DFT results

Compound, Symmetry, Case, Functional, Remark, Result, measured
scheelite-type VScO₄, I4₁/a, -, PET-OMAD-S (machine-learned potential), -, volume per atom 10.3 Å3/atom, VScO4 (I41/amd): volume 11.72 Å³/atom (diffraction)
SnGaAg₂Sr, C2, -, MACE-MPA-0 (machine-learned potential), -, volume per atom 24.3 Å3/atom, -
TaAlBa₂O₆, Fm3̄m, -, vdW-DF-cx, -, wavenumber of the lowest-lying optical phonon at the Brillouin zone centre (negative if imaginary) 143.4 1/cm, -
GaScN₂, Cm, +2% uniaxial deformation along [010], LAK, -, calculated smallest direct gap 2.506 eV, -
MoIrGeSi, P4mm, -, DFT-r2SCAN, -, density ρ 11.55 g/cm³; ⟨dNN⟩ 2.598 Å; lattice parameter a 3.032 Å; c 6.085 Å; mean bond length between the Mo site and its 13 nearest neighbours 2.759 Å, -
Cd₄SSe₂Te, P4̄m2, -, DFT-HSE06, -, calculated smallest direct gap 1.337 eV, -
In₂Cu₂ZrY, P6̄m2, -, DFT-HSE06, without LO-TO splitting, highest optical phonon frequency at Γ 196 1/cm, -
CuRh₂Si, Immm, -, DFT-r2SCAN, -, lattice parameter a 4.129 Å; unit-cell parameter b 4.130 Å; c 5.839 Å; density ρ 9.921 g/cm³; ⟨dNN⟩ 2.528 Å; mean interatomic distance between silicon and its 8 nearest neighbouring atoms 2.529 Å, -
Zn₃Ge₃P₃Sb₂As, Cm, -, MACE-MPA-0 (machine-learned potential), -, bulk modulus 52 GPa, -
AlBN₂, R3m, +1.6% uniaxial deformation along [0001], PBEsol on HSE06 bands+SOC, -, "directionally averaged electron mobility at 300 K 261.3 cm² V⁻¹ s⁻¹; μe along the stress axis at 300 K 357.1 cm² V⁻¹ s⁻¹; average electron mobility perpendicular to the stress at 300 K 213.4 cm² V⁻¹ s⁻¹; hole mobility μh at 300 K (averaged over directions) 40.26 cm² V⁻¹ s⁻¹; μp (∥ stress, 300 K) 10.96 cm² V⁻¹ s⁻¹; average hole mobility perpendicular to the stress at 300 K 54.91 cm² V⁻¹ s⁻¹", -
AlIn₃Se₆, R3, (0001)-plane biaxial strain: +0.75%, SevenNet-0 (machine-learned potential), -, E(ε) − E(0) 0.826 meV per atom; avg. in-plane stress (+ = tension) 0.715 GPa, -
AgBO₂, C2/c, -, PBEsol0, -, calculated smallest direct gap 3.937 eV, -
AlCuNiZr, P6̄m2, -, DFT-PBEsol, without LO-TO splitting, highest optical phonon frequency at Γ 342 1/cm, -
NaHgSbO4, I-4, -, DFT-PBEsol, -, wavenumber of the lowest-lying optical phonon at the Brillouin zone centre (negative if imaginary) -42.39 1/cm, -
Al₄PAs₂Sb, I4̄2m, +2% uniaxial deformation along [100], DFT-r2SCAN, -, c 11.39 Å; density ρ 3.566 g/cm³; ⟨dNN⟩ 2.443 Å; shortest P nearest-neighbour distance 2.389 Å; distance from P to its farthest first-shell neighbor 2.389 Å; mean strain normal to the load axis -0.625 %, -
W₂P, I4/mcm, lattice fixed to that of W₂B, DFT-HSE06, -, wavenumber of the lowest-lying optical phonon at the Brillouin zone centre (negative if imaginary) 151.6 1/cm, -
tetradymite Bi₂Te₂S, -, -2% uniaxial deformation along [112̄0], DFT (LDA), -, "E(ε) − E(0) 2.318 meV per atom; σ (uniaxial, tension positive) -1.264 GPa", -
ZnMg₃Se₄, I4̄2m, -, HISS, -, electron effective mass m* 0.20 mₑ, -
zinc-blende SiGe, F-43m, +2.25% uniaxial strain along [110], DFT-HSE06, -, calculated VBM–CBM gap 0.91 eV, "Si0.5Ge0.5 (alloy, amorphous): optical gap 1.43 eV (film, hydrogenated a-Si,Ge:H, about 50 at.% Ge, magnetron sputtered, Tauc plot)"
Rh₁₀ScZr, C2/m, -1.5% uniaxial deformation along [100], HISS, -, volume per atom 14.3 Å3/atom, -
Zn₂HgCd₂S₅, R3m, -, Stillinger-Weber (force field), -, bulk modulus 78 GPa, -
Li₂B₂ZrO₆, R3̄m, -, DFT-HSE06, -, volume per atom 11.1 Å3/atom, -
Ag₂La, I4/mmm, -, MS2, -, calculated VBM–CBM gap 0.00 eV, -
GaInSc₂N₄, P4mm, -, GW (G₀W₀@r2SCAN), -, calculated VBM–CBM gap 1.52 eV, -